Calculated properties

According to GFN1-xTB (tight binding), SnSi₅C₆ in No. 156 (under uniaxial strain of -3% in the [112̄0] direction) has an atomic volume of 11.4 Å3/atom. According to r²SCANh, sinoite (disilicon dinitride oxide) has a calculated lowest direct bandgap of 6.360 eV. According to PBEsol, Ni₂HfSrSb₂ in No. 160 has an atomic volume of 21.4 Å3/atom. According to PBEsol, Ni₆FeMn in No. 65 (+3% (001) biaxial strain, out-of-plane dimension fixed) has an average nearest-neighbor distance of 2.496 Å, a d_min(Mn–first shell) of 2.508 Å and a longest Mn–X distance (X = first-shell neighbor) of 2.568 Å. According to SevenNet-0 (machine-learned potential), Na₃Cl₂Br in No. 139 ((110) plane strained biaxially by +2%) has an energy difference ΔE with respect to the unstrained lattice of 2.692 meV/atom and a mean biaxial stress (tension positive) of 0.835 GPa. At the SevenNet-0 (machine-learned potential) level, NaAuHg in P-6m2 shows an atomic volume of 23.2 Å3/atom. According to PBEsol, AlRuLa₂O₆ in No. 123 (under 7.5 GPa) (remark: doubtful) has a maximum local spin moment of 0.002 Bohr magnetons. According to PBEsol, TlLi₂Se₂ in No. 139 has a DOS within ~0.2 eV of E_F of 0.493 states/eV per atom. According to PBE, BiRb₆As in No. 123 (under 3 GPa) has a volumetric strain of -17.31 %. At the PBE+SOC level, AlScN₂ in No. 156 shows a calculated lowest direct bandgap of 3.204 eV. At the RPBE level, AlB2-type molybdenum diboride shows a DOS within ~0.2 eV of E_F of 0.489 states/eV per atom and a ⟨v_F⟩ of 6.491 10⁵ m/s. According to PBE, Cu₄AgAs₃S₄ in No. 6 has a d_min(S–first shell) of 2.234 Å and a longest S–X distance (X = first-shell neighbor) of 2.444 Å. At the LAK level, Fe₂Mn in No. 69 (sheared by +4.5% between the [001] and [100] axes) shows a net spin moment of 2.83 Bohr magnetons per atom. According to HSE06, In₃PAs₂ in No. 36 has a calculated lowest direct bandgap of 0.753 eV. In the lab, In3PAs2 (alloy, F-43m) shows a band gap of 0.7 eV (0 K, transmission edge and photoluminescence). At the PBEsol level, Cu₃MgO₄ in No. 6 shows a DOS within ~0.2 eV of E_F of 0.852 states/eV per atom. At the PBEsol level, MoHfN₂ in No. 25 shows a calculated bandgap of 0.00 eV. At the HSE06 level, TiGeSi₂O₈ in No. 71 (+2% (100) biaxial strain, out-of-plane dimension fixed) shows a calculated bandgap of 3.39 eV. At the AM05 level, GaAs in F-43m (on the lattice of GaP) shows a calculated bandgap of 1.36 eV. When unstrained GaAs (zincblende, F-43m) is measured, the band gap is 1.42 eV (297 K, earlier measurement quoted from literature). At the LAK level, TaBiPb₂S₆ in No. 12 shows an electron effective mass m* of 0.33 mₑ. At the GFN1-xTB (tight binding) level, Bi₆Te₅Se in No. 156 (under uniaxial strain of -1% in the [11̄00] direction) shows an energy difference ΔE with respect to the unstrained lattice of 0.325 meV/atom and a uniaxial normal stress (compression negative) of -0.352 GPa. At the PBE level, GaCuAsBr in No. 24 shows a longest Cu–X distance (X = first-shell neighbor) of 2.648 Å. At the PBE level, InAg₂Mg in No. 225 (under uniaxial strain of -3% in the [111] direction) (remark: doubtful) shows an energy difference ΔE with respect to the unstrained lattice of 7.474 meV/atom. According to PET-MAD-S 1.6 (machine-learned potential), CuAu-I-type Ga₂SbAs has an atomic volume of 25.8 Å3/atom. At the LDA+SOC level, tantalum monosulfide (TaS) in No. 194 shows a DOS within ~0.2 eV of E_F of 0.618 states/eV per atom and a ⟨v_F⟩ of 5.588 10⁵ m/s.